First-principles data

LDA run on SnGe2Si5 (P3m1), P = 6 GPa finished: mean atomic volume = 20.2 Å³ per atom
LDA run on BAlAsSb (Pmm2) finished: mean atomic volume = 20.4 Å³ per atom
EAM (force field) run on Fe7Co5Ni2 (P2/m) finished: mean atomic volume = 11.4 Å³ per atom
LDA run on SiGe (P63/mmc), ε_[11-20] = +2.4%, uniaxial finished: mean atomic volume = 21.4 Å³ per atom
GFN1-xTB (tight binding) run on SiSn (C222) finished: mean atomic volume = 19.1 Å³ per atom
PBEsol run on Y4AgHg2Cd (R-3m) finished: mean atomic volume = 24.3 Å³ per atom
PBE run on InAl3Sb4 (Pmm2) finished: mean atomic volume = 31.7 Å³ per atom
PBEsol run on rutile-type nickelous fluoride, ε_[110] = -0.8%, uniaxial finished: mean atomic volume = 10.9 Å³ per atom [measured: unstrained NiF2 (P42/mnm): volume 11.11 Å³/atom (diffraction)]
PBEsol run on CdZnGeO4 (Imma) finished: mean atomic volume = 11.7 Å³ per atom
rev-vdW-DF2 run on GeBiSb3Te7 (P3m1) finished: mean atomic volume = 32.1 Å³ per atom
PET-OMAD-S (machine-learned potential) run on Ti3Ir3GeSi2 (P-6), +1% equibiaxial strain in (0001) finished: mean atomic volume = 14.6 Å³ per atom
r2SCAN run on Fe2Ni (Fd-3m) finished: mean atomic volume = 12.0 Å³ per atom
PBE run on β-quartz silicon(IV) oxide, -1% equibiaxial strain in (11-20) finished: mean atomic volume = 14.1 Å³ per atom [measured: unstrained SiO2 (P6222): volume 13.23 Å³/atom (diffraction)]
r2SCAN+rVV10 run on PdAuSn6Bi2 (C2) finished: mean atomic volume = 25.5 Å³ per atom
PBE+D3(BJ) run on Ga2AlB3N6 (Amm2) finished: mean atomic volume = 11.4 Å³ per atom
PBEsol run on HgS (mercury(II) sulfide) (P63mc), input structure: variant 1 in space group P63mc finished: mean atomic volume = 25.5 Å³ per atom [measured: HgS (F-43m): volume 25.05 Å³/atom (diffraction)]
PET-OMAD-S (machine-learned potential) run on HfTi3O8 (Cm), +1% biaxial strain in the (100) plane finished: mean atomic volume = 12.5 Å³ per atom
PBE run on Cd2SnMgO4 (P4mm), at 7.5 GPa finished: mean atomic volume = 13.4 Å³ per atom
MACE-MPA-0+D3(BJ) (machine-learned potential) run on In2GaAlSb4 (Fmm2), +0.75% biaxial strain in the (001) plane finished: mean atomic volume = 31.7 Å³ per atom
PET-OMat-S (machine-learned potential) run on ZrTiS4 (I-4m2), -1% equibiaxial strain in (110) finished: mean atomic volume = 22.4 Å³ per atom
PBE run on hexagonal perovskite rubidium nickel trichloride finished: mean atomic volume = 26.1 Å³ per atom [measured: volume 24.74 Å³/atom (diffraction)]
PBE run on tetragonal tungsten silicide, -0.75% equibiaxial strain in (100) finished: mean atomic volume = 13.6 Å³ per atom [measured: unstrained WSi2 (I4/mmm): volume 13.48 Å³/atom (diffraction)]
PBEsol run on wurtzite ZnTe (P63mc), +1.5% biaxial strain in the (0001) plane finished: mean atomic volume = 28.6 Å³ per atom [measured: unstrained ZnTe (P63mc): volume 27.59 Å³/atom (diffraction)]
PET-OMat-S (machine-learned potential) run on TaNbRu6 (P4/mmm), ε_[100] = +1.5%, uniaxial finished: mean atomic volume = 14.9 Å³ per atom
LDA run on PtNiSi (F-43m), P = 5 GPa finished: mean atomic volume = 13.6 Å³ per atom
PET-OMAD-S (machine-learned potential) run on Ni4SiGe3 (Pm) finished: mean atomic volume = 12.8 Å³ per atom
PET-MAD-S 1.6 (machine-learned potential) run on SnSiGe2 (P-4m2), ε_[100] = -2%, uniaxial finished: mean atomic volume = 24.6 Å³ per atom
PBE run on Ho (holmium) (P63/mmc) finished: mean atomic volume = 34.4 Å³ per atom [measured: volume 31.12 Å³/atom (diffraction)]
r2SCAN run on GaAl2B3As6 (P3m1) finished: mean atomic volume = 18.2 Å³ per atom
PBEsol run on ZrTaNbN3 (Amm2), +1.5% uniaxial strain along [100] finished: mean atomic volume = 10.9 Å³ per atom
rigid-ion Morse (force field) run on α-quartz germanium(IV) oxide finished: mean atomic volume = 16.6 Å³ per atom [measured: volume 13.54 Å³/atom (298 K, diffraction)]
PBEsol run on TaAsO (P21/c) finished: mean atomic volume = 15.1 Å³ per atom